- graphite (C) (P63/mmc): r2SCAN+D4 lattice constant a 2.453 Å, lattice constant c 6.752 Å [observed: a = 2.46, c = 6.73 Å (graphite)]
- SmPd2Al3 (P6/mmm): SCAN lattice constant a 5.414 Å, lattice constant c 4.144 Å [observed: a = 5.413, c = 4.2 Å (diffraction)]
- full-Heusler Ni2TiSn: rev-vdW-DF2 lattice constant a 6.083 Å [observed: a = 6.09 Å]
- γ-CuTi-type TiAg: optB88-vdW lattice constant a 2.909 Å, lattice constant c 8.160 Å [observed: a = 4.11 Å (tP4)]
- α-tellurium dioxide: DFT-PBEsol lattice constant a 4.831 Å, lattice constant c 7.461 Å [observed: a = 4.811, c = 7.613 Å (powder X-ray diffraction)]
- BaIn2O4 (P21/c): DFT-r2SCAN lattice constant a 10.427 Å, lattice constant b 5.849 Å, lattice constant c 14.484 Å, cell angle β 110.07 degrees
- ICl (iodine chloride) (P21/c): MS2 (remark: it relaxed far from the starting structure) lattice constant a 12.915 Å, lattice constant b 4.562 Å, lattice constant c 11.776 Å, cell angle β 113.72 degrees
- Ba2SmInSe5 (Cmc21): optB86b-vdW lattice constant a 4.305 Å, lattice constant b 18.862 Å, lattice constant c 13.270 Å [observed: a = 4.287, b = 18.805, c = 13.25 Å (153 K, diffraction, on the paper's own axes)]
- L12 FePt3: revPBE lattice constant a 3.924 Å [observed: a = 3.866 Å (X-ray powder diffraction)]
- SrAuSi3 (I4mm): BLYP lattice constant a 4.552 Å, lattice constant c 10.171 Å [observed: a = 4.409, c = 9.947 Å]
- tetragonal zirconium trialuminide: DFT-HSE06 lattice constant a 3.994 Å, lattice constant c 17.276 Å [observed: a = 3.999, c = 17.283 Å]
- UO2 (urania) (Fm-3m): DFT (LDA) lattice constant a 5.318 Å [observed: a = 5.47 Å (cubic)]